Simulation summary

Crystal, Space group, Case, Theory, Remark, Result, experimental value
tetragonal Cs2BrI, P4/mmm, "(110) surface plane, t_film = 15.5 Å", PBE+SOC, -, E_vac − E_CBM 1.44 eV, -
monoclinic Ge2STe, Pm, "neutral missing sulfur atom (VS), simulation box of 32 atoms", DFT (PBEsol), -, mean outward displacement of first-shell atoms from the defect site -0.847 Å; maximum host-atom displacement Δr_max 2.523 Å, -
CdZnO2, Pmc21, "(010) surface, 6.0 Å film", DFT-LDA, doubtful: it includes the strain energy of another functional's geometry, surface energy σ 1.01 J/m², -
monoclinic MgAl4, C2/m, -, PET-OMAD-S (machine-learned potential), without LO-TO splitting, highest optical phonon frequency at Γ 299 1/cm, -
MgMn, Pm-3m, "Zn substituting for Mn, 1 in 16", optB88-vdW, -, density of electronic states g(E) within roughly 0.4 eV on either side of the Fermi level 0.910 states/eV per atom; spin polarization around the Fermi energy -6.36 %; total spin magnetic moment of the cell 4.684 μB; maximum local spin moment 3.616 μB, -
tetragonal IrRhAl2, P4/mmm, -, r2SCAN meta-GGA, -, volume per atom 13.3 Å³/atom, -
tetragonal Sn3CuO4, P4mm, "gallium dopant on a copper site (GaCu), 1 in every 4 substituted", rVV10, -, density of electronic states g(E) within roughly 0.4 eV on either side of the Fermi level 0.123 states/eV per atom, -
monoclinic KO3Cl, -, "(010) surface plane, t_film = 11.2 Å", revTPSS, doubtful: it includes the strain energy of another functional's geometry, surface energy σ 0.15 J/m², -
rhombohedral Ga5Al2As3Sb4, R3m, -, PET-OMat-S (machine-learned potential), -, arithmetic mean of the Voigt and Reuss shear moduli 30.12 GPa; modulus of elasticity (Hill average) 75.09 GPa; stiffness matrix element C11 92.43 GPa; stiffness matrix element C12 29.03 GPa; stiffness matrix element C13 24.05 GPa; stiffness matrix element C33 105.4 GPa, -
CsCl-type CoFe, -, "(110) surface plane, t_film = 4.0 Å", DFT (PBE), -, electron work function 4.76 eV, -
orthorhombic NbWCSi, Pmm2, -, DFT (PBEsol), -, bulk modulus B_0 239 GPa, -
tetragonal Bi2Pd, -, "antimony dopant on a bismuth site (SbBi), doped at 1 in 18, biaxially strained by -1.2% in the (001) plane", r2SCAN+D3(BJ)-ATM, -, density of electronic states g(E) within roughly 0.4 eV on either side of the Fermi level 0.396 states/eV per atom, -
rhombohedral MgZnS2, R3m, "(11-20) surface plane, t_film = 3.9 Å", DFT (PBEsol), -, surface energy σ 0.47 J/m², -
CdZnSSe, P3m1, "(11-20) surface, 4.1 Å film", HSE06@PBE, -, calculated E_gap 3.43 eV, "Cd0.5Zn0.5S0.5Se0.5 (wurtzite, P63mc): band gap = 2.43 eV (film, 300 K, optical transmission)"
tetragonal Al5PAs4, I-4, "neutral missing aluminum atom (VAl) (next to 4 As), simulation box of 30 atoms", r2SCAN meta-GGA, "doubtful: the moment doesn't fit the electron count, so bands are partly filled on this k-mesh", total spin magnetic moment of the cell 2.864 μB; maximum local spin moment 0.257 μB, -
rhombohedral Ni2Cu3, R-3m, "platinum dopant on a nickel site (PtNi), Pt doping level: 12.5%", DFT (PBEsol), doubtful, total spin magnetic moment of the cell 0.000 μB; maximum local spin moment 0.000 μB, -